Calculated properties

| Crystal | Symmetry | Theory | Remark | Volume [Å³/atom] | experimental value |
|---|---|---|---|---|---|
| Rb2TlFeO4 | I-4 | r2SCAN meta-GGA | not the ground state | 18.5 | - |
| Li2TiO3 | C2/c | r2SCAN meta-GGA | - | 8.6 | - |
| BaNi3Ga2 | P-1 | DFT (PBEsol) | - | 17.8 | - |
| Ru2CuO6 | P42/mnm | DFT (PBEsol) | - | 10.2 | - |
| Tl2SnF2Cl4 | C2/m | rev-vdW-DF2 | - | 24.8 | - |
| Ti5FeN6 | C2/m | MACE-MPA-0 (machine-learned potential) | not the ground state | 9.3 | - |
| Ca3AgAu2PSb2 | Amm2 | BEEF-vdW | - | 24.1 | - |
| ellisite (Tl3AsS3) | - | r2SCAN meta-GGA | - | 27.6 | volume 26.41 Å³/atom (diffraction) |